Crystal	Space group	Functional	Mean atomic volume [Å³/atom]	observed
rhombohedral aluminum telluride (Al2Te3)	R-3c, #167	DFT-PBEsol	26.5	-
14H-SiC	P3m1, #156	r2SCAN+D3(BJ)	10.2	volume = 10.35 Å³/atom (diffraction)
orthorhombic magnesium aluminum selenide (MgAl2Se4)	Aem2, #39	DFT (r2SCAN)	25.5	-
NbMoN2	P-3m1	DFT-PBEsol	10.2	-